Simulation summary

MnNi (P4/mmm), on the lattice of MnPd by rSCAN -> density of electronic states g(E) within roughly 0.4 eV on either side of the Fermi level 0.577 states/eV per atom, highest spin moment of any atom 4.100 Bohr magnetons
Mo2Co3Ni3 (#187), with the lattice vectors of Mo2Ru3Ni3 by DFT (PBEsol) -> computed band gap Eg 0.00 eV
Cs2SnPbSe6 (#1) by hybrid DFT (HSE06) (remark: doubtful: it relaxed to a cell whose proportions differ from the given one's by over 8%) -> computed band gap Eg 1.43 eV
YMn2SnSi (#107), ε_[110] = +2%, uniaxial by DFT (PBEsol) -> average transverse strain -0.471 %
ditungsten boride (W2B) (#140), under an applied pressure of 9 GPa by PET-OMat-S (machine-learned potential) -> average volume per atom 12.1 Å3/atom; vs experiment: W2B (I4/mcm) at ambient pressure: volume = 12.26 Å³/atom (diffraction)
K2NaUBr6 (Fm-3m) by PBEsol+U -> highest spin moment of any atom 2.721 Bohr magnetons
CsLiCdSe2 (#5) by PET-MAD-S 1.6 (machine-learned potential) -> average volume per atom 28.8 Å3/atom
PbCr2O5 (P21/m) by DFT (PBEsol) (remark: not the ground state) -> softest optical mode frequency at q = 0 (negative if unstable) 42.53 cm-1
calcium metaantimonate (CaSb2O6) (#123) by hybrid DFT (HSE06) -> density 5.357 g/cc, average nearest-neighbour interatomic distance 2.015 Å, lattice constant a 3.881 Å, c lattice constant 7.813 Å, average Sb-site bond length (6 nearest neighbors) 1.959 Å
rhodochrosite (MnCO3) (R-3c), +2% uniaxial strain along [0001], other dimensions held by DFT (LDA) -> highest spin moment of any atom 4.522 Bohr magnetons; vs experiment: unstrained MnCO3 (calcite, R-3c): ordered moment = 5 μB (for Mn)
C18H10Cl2 (P-1), at 4 GPa by HSE06+D3(BJ) -> softest optical mode frequency at q = 0 (negative if unstable) 32.57 cm-1
Hf3TaSe8 (#164) by TPSS (remark: doubtful: it includes the strain energy of another functional's geometry) -> E_f -1.21 eV/atom